Simulation summary

Q: What does r²SCAN+rVV10 give for In2SeS in Cm?
A: The ΔEf is -0.69 eV/atom.

Task: estimate the DFT (PBE) result for C54 TiSi2 in Fddd (remark: doubtful: it includes the strain energy of another functional's geometry).
Answer: ΔEf -0.54 eV/atom
In experiments on it, the formation enthalpy is -42.9 kcal/mol (298 K).

Task: estimate the PET-OMAD-S (machine-learned potential) result for ordered Sn0.5Ge2Si0.5N4 in Pm.
Answer: ΔEf -0.25 eV/atom

Task: estimate the PET-OMAD-S (machine-learned potential) result for ordered LiAl0.5In0.5Se2 in I-4.
Answer: ΔEf -0.95 eV/atom

Q: What does DFT (PBEsol) give for In2AlGaO6 in R3?
A: The ΔEf is -2.03 eV/atom.

Task: estimate the DFT-LDA result for ordered Mg0.125Zn0.875S0.75Se0.25 in P3m1 (remark: doubtful: it includes the strain energy of another functional's geometry).
Answer: ΔEf -0.92 eV/atom

Task: estimate the DFT (PBEsol) result for GaAl2As2Sb in P3m1.
Answer: ΔEf -0.26 eV/atom

Q: What does DFT (PBEsol) give for zircon-type ThSiO4?
A: The ΔEf is -3.46 eV/atom.
As measured, it has a formation enthalpy of -2144 kJ/mol (powder, 298 K, oxide melt solution calorimetry).

Task: estimate the DFT (PBE) result for ZrMoP in P-62m (remark: doubtful: it includes the strain energy of another functional's geometry).
Answer: ΔEf -1.01 eV/atom

Q: What does DFT (PBEsol) give for HfTaTi2Ge4Si4 in C222?
A: The ΔEf is -0.53 eV/atom.

Q: What does DFT (PBEsol) give for Cd6S4TeSe in Cm?
A: The ΔEf is -0.45 eV/atom.

Task: estimate the DFT (PBE) result for Ni2Si in Pnma (remark: doubtful: it includes the strain energy of another functional's geometry).
Answer: ΔEf -0.52 eV/atom
Experiment gives it a formation enthalpy of -144 kJ/mol (298 K).

Task: estimate the MACE-MPA-0 (machine-learned potential) result for ordered Zr0.5Ti0.5Se1.5S0.5 in Amm2.
Answer: ΔEf -1.12 eV/atom

Task: estimate the DFT (PBE) result for ordered NiGe0.5Si0.5 in Pmc21 (remark: doubtful: it includes the strain energy of another functional's geometry).
Answer: ΔEf -0.30 eV/atom

Q: What does DFT (PBEsol) give for LaIrGe3 in I4mm (remark: doubtful: it includes the strain energy of another functional's geometry)?
A: The ΔEf is -0.77 eV/atom.

Task: estimate the r2SCAN meta-GGA result for MgZn3O4 in Pm.
Answer: ΔEf -1.97 eV/atom

Task: estimate the PET-MAD-S 1.6+D3(BJ) (machine-learned potential) result for GaAlTe2 in P3m1.
Answer: ΔEf -0.45 eV/atom

Q: What does DFT (PBEsol) give for perovskite BaZrS3 in Pnma?
A: The ΔEf is -1.90 eV/atom.

Q: What does r2SCAN meta-GGA give for Ti4VCN4 in R3m (remark: doubtful: it includes the strain energy of another functional's geometry)?
A: The ΔEf is -1.64 eV/atom.

Task: estimate the PBE+D3(BJ) result for Bi2InSbTe6 in Cm.
Answer: ΔEf -0.20 eV/atom

Q: What does rev-vdW-DF2 give for a sheet of GeBiSbTe4 in R3m (1 layer)?
A: The ΔEf is -0.09 eV/atom.

Task: estimate the r2SCAN meta-GGA result for AuTlSe2 in I-4m2.
Answer: ΔEf -0.02 eV/atom

Task: estimate the DFT-LDA result for ordered CdS0.2Te0.8 in R3m.
Answer: ΔEf -0.38 eV/atom

Q: What does r2SCAN meta-GGA give for Mg2AgZn in Fm-3m?
A: The ΔEf is -0.13 eV/atom.

Task: estimate the MACE-MPA-0 (machine-learned potential) result for ordered AlP0.5As0.5 in R3m.
Answer: ΔEf -0.55 eV/atom

Task: estimate the PBE+D3(BJ) result for LiAuI4 in P21/c.
Answer: ΔEf -0.73 eV/atom

Task: estimate the PET-OMat-S (machine-learned potential) result for NbV3Se8 in C2/m.
Answer: ΔEf -0.61 eV/atom

Task: estimate the MACE-MPA-0 (machine-learned potential) result for a sheet of Pb2SnO3 in P21/m (1 layer) (remark: doubtful: it includes the strain energy of another functional's geometry).
Answer: ΔEf -1.30 eV/atom

Task: estimate the PET-MAD-S 1.6 (machine-learned potential) result for In4Ga2As2PSb3 in C2.
Answer: ΔEf -0.29 eV/atom

Q: What does DFT (PBE) give for CoPtSi2 in P21 (remark: doubtful: it includes the strain energy of another functional's geometry)?
A: The ΔEf is -0.37 eV/atom.

Q: What does DFT-LDA give for a sheet of Hf4TiSe10 in C2/m (1 layer) (remark: doubtful: it includes the strain energy of another functional's geometry)?
A: The ΔEf is -1.25 eV/atom.

Task: estimate the DFT (PBE) result for PtPdSi2 in Pmc21 (remark: doubtful: it includes the strain energy of another functional's geometry).
Answer: ΔEf -0.55 eV/atom